| Crystal | Space group | System | Method | Remark | Result | expt. |
|---|---|---|---|---|---|---|
| In3P2As | P-3m1 | C substituting for P, 1 in 8 | r2SCAN meta-GGA | - | electronic density of states near the Fermi level (within about 0.4 eV) 0.445 states/eV per atom | - |
| ordered In0.5Al0.5P0.5As0.5(11-20) surface | R3m, #160 | 4.1 Å film | DFT (PBE) | - | valence band maximum below the vacuum level 5.6 eV | - |
| MoW2Ta | Cmm2, #35 | - | DFT (PBEsol) | - | enthalpy of formation -0.1 eV atom⁻¹ | - |
| NiRu(10-10) surface | R-3m, #166 | 5.3 Å film | r2SCAN meta-GGA | - | calculated band gap 0.0 eV | - |
| Al2Mo3Ti3C4 | P3m1, #156 | - | PET-OMAD-S (machine-learned potential) | - | K_0 188 GPa | - |
| NbScPS2 | R3m, #160 | - | PBE+D3(BJ) | - | enthalpy of formation -1.3 eV atom⁻¹ | - |
| zinc-blende InP | F-43m, #216 | neutral phosphorus monovacancy, 32-atom cell, P-rich | DFT-LDA | - | defect formation enthalpy ΔH_f 2.8 eV | - |
| ordered AgGaTe0.5Se1.5 | Fmm2, #42 | zinc-on-gallium substitution, 1 in 8 | PBE+D3(BJ) | doubtful: it includes the strain energy of another functional's geometry | substitution energy 0.2 eV | - |
| 3R-MoS2 | R3m | sheet, 1 layer | LDA (VWN) | - | hole conductivity effective mass (directional harmonic mean) 0.575 m_e | - |
| fcc Ni(111) surface | - | 10.2 Å film | EAM (force field) | - | E_surf 1.8 J m-2 | Ni (Fm-3m): mean surface energy 2.28 J/m² (solid-vapor surface) |
| AuAgK2O4 | P-1, #2 | - | WC | doubtful: the gap is so narrow that the bands may be inverted | hole conductivity effective mass (directional harmonic mean) 1.447 m_e | - |
| MgGe2O5 | Cmcm, #63 | - | DFT (PBE) | - | K_0 159 GPa | - |
| CrB-type CaSi(001) surface | - | 9.7 Å film | DFT (PBE) | doubtful | electronic density of states near the Fermi level (within about 0.2 eV) 0.260 states/eV per atom | - |
| Mo3SeS5 | Cm | sheet, 2 layers | PBE+D3(BJ) | doubtful | electron affinity (EA) 4.0 eV | - |
| wurtzite AlP(10-10) surface | - | 10.0 Å film | HSE06@PBE | - | calculated band gap 2.6 eV | bulk AlP (zincblende, F-43m): band gap 2.41 eV (300 K, indirect) |
| NbFeSe4 | Cm, #8 | atomically thin sheet, 2 layers | PBE+D3(BJ) | doubtful | cleavage energy 0.5 J m-2 | - |
| PbSn4Se5 | I4/mmm | (100) surface, 4.3 Å film | DFT-LDA | - | electron affinity (EA) 3.9 eV | - |
| In2GaP2As | Imm2 | (100) surface, 6.2 Å film | DFT (PBE) | - | mean NN distance 2.461 angstrom; separation of the film's two opposite outermost atomic planes 4.611 angstrom; smallest interatomic separation 2.339 angstrom | - |
| GdFeO3-type RuSrO3 | - | - | DFT (PBE) | - | enthalpy of formation -1.8 eV atom⁻¹ | - |
| MoTaN | P4/nmm, #129 | - | DFT (PBE) | - | unit-cell parameter a 3.095 angstrom; cell parameter along the c axis 7.835 angstrom; ρ 12.87 g/cm3; mean NN distance 2.192 angstrom; smallest interatomic separation 2.183 angstrom | a = 3.081, c = 7.8 Å (Z phase, filled θ-CuTi type) |
| AlIn2NSb2 | P3m1, #156 | neutral aluminum monovacancy, 24-atom cell | DFT (PBE) | - | electronic density of states near the Fermi level (within about 0.4 eV) 0.323 states/eV per atom | - |
| ordered WS1.5Se0.5 | Cm, #8 | atomically thin sheet, 2 layers | HSE06 hybrid DFT | - | calculated band gap 1.8 eV | - |
| In3NPSb | P3m1, #156 | - | r2SCAN meta-GGA | - | electronic density of states near the Fermi level (within about 0.2 eV) 0.175 states/eV per atom | - |
| TiLa2PbO6 | R-3, #148 | bismuth-on-titanium substitution, 1 in 4 | DFT (PBE) | doubtful | net spin magnetisation per cell 0.407 μ_B; maximum site-projected spin moment 0.044 μ_B | - |
| TiNb2Mo4 | Cm | Sn substituting for Nb (14-fold site), 1 in 8 | r2SCAN+SOC | doubtful: it includes the strain energy of another functional's geometry | substitution energy -0.3 eV | - |
| In3PAs2 | Imm2, #44 | - | r2SCAN meta-GGA | - | conduction-band effective mass 0.04 m_e | - |
| ordered Mg0.25Cd0.75S0.5Se0.5(010) surface | Cm, #8 | 6.3 Å film | PET-MAD-S 1.6 (machine-learned potential) | - | E_surf 0.5 J m-2 | - |
| CuNaO2 | Cmcm, #63 | - | DFT (PBEsol) | - | unit-cell parameter a 3.647 angstrom; unit-cell parameter b 10.81 angstrom; cell parameter along the c axis 5.345 angstrom | - |
| FeMnB2 | - | film, in (100) orientation,, about 7 Å thick (on the ordered crystal's own axes), with Os for the outermost Fe | r2SCAN meta-GGA | - | electronic density of states near the Fermi level (within about 0.2 eV) 0.463 states/eV per atom; electron spin polarization in an energy window around E_F -8.67 %; maximum site-projected spin moment 2.906 μ_B | - |
| Ga2InN3 | P6_3mc, #186 | neutral indium monovacancy, 36-atom cell, from the pure elements | DFT (PBE) | - | defect formation enthalpy ΔH_f 5.4 eV | - |
| WS2 | P6_3/mmc, #194 | atomically thin sheet, 1 layer | r2SCAN meta-GGA | - | calculated direct band gap 2.060 eV | bulk WS2 (P63/mmc): smallest direct gap 1.97 eV (spectroscopic ellipsometry) |
| MnPTe3 | - | Ge substituting for P in a sheet, 1 in 6 | DFT (PBE) | - | substitution energy -0.6 eV | - |